{"formula": "ordered Hg0.5Zn0.5S", "sg": "#160", "case": "under biaxial strain of +1% in the (0001) plane", "xc": "PET-OMat-S (machine-learned potential)", "remark": "without LO-TO splitting", "top zone-centre optical mode [cm⁻¹]": 303}
{"formula": "LaGaO3", "sg": "Pm-3m", "xc": "DFT-PBE", "cell volume per atom [Å3/atom]": 12.1, "experiment": "LaGaO3 (Pnma): volume = 11.74 Å³/atom (diffraction)"}
{"formula": "α-gallium(III) phosphate", "case": "shear strain of +3% between the [1-100] and [0001] directions", "xc": "DFT-PBE", "strain energy [meV/atom]": 1.430, "shear component of the stress tensor [GPa]": 1.122}
{"formula": "WMo3S6Te2", "sg": "#44", "case": "under biaxial strain of +1.5% in the (010) plane", "xc": "r²SCAN+D3(BJ)", "longest Te–neighbour distance in the first coordination sphere [Å]": 2.713, "perpendicular strain ε_⊥ along the (010) normal [%]": -0.609}
{"formula": "fcc wolfram", "xc": "DFT (LDA)", "cell volume per atom [Å3/atom]": 15.6, "experiment": "W (Im-3m): volume = 15.85 Å³/atom (diffraction)"}
{"formula": "NbSSe", "sg": "P-6m2", "xc": "PBE+D3(BJ)", "D(E) averaged from about 0.2 eV below to about 0.2 eV above E_F [states/eV per atom]": 0.899}
{"formula": "hexagonal close-packed elemental lithium", "case": "under biaxial strain of +3.6% in the (11-20) plane", "xc": "AM05", "calculated E_gap [eV]": 0.00, "experiment": "unstrained Li (phase not stated): band gap = 0 eV (a metal, no gap)"}
{"formula": "NaLi7O4", "sg": "P-43m", "case": "+4.5% shear strain between [110] and [001]", "xc": "HSE06@PBE", "calculated minimum vertical band gap [eV]": 6.009}
{"formula": "ordered PbS0.2Se0.8", "sg": "#139", "case": "under biaxial strain of -1.5% in the (110) plane", "xc": "DFT-PBE", "cell volume per atom [Å3/atom]": 29.0}
{"formula": "BePbF4", "sg": "Pnma", "xc": "LAK", "remark": "doubtful", "hole effective mass m_h* harmonically averaged over directions [m_e]": 2.185}
{"formula": "NaLi3C2O6", "sg": "#12", "case": "pressure: 12 GPa", "xc": "DFT-PBE", "cell parameter a [Å]": 8.086, "lattice constant b [Å]": 5.039, "c-axis length [Å]": 5.280, "D_calc [g/cc]": 2.679, "average distance from each atom to its closest neighbor [Å]": 1.548}
{"formula": "HfTi2C3", "sg": "C2/m", "case": "+2% uniaxial strain along [100]", "xc": "PET-MAD-S 1.6 (machine-learned potential)", "cell volume per atom [Å3/atom]": 11.1}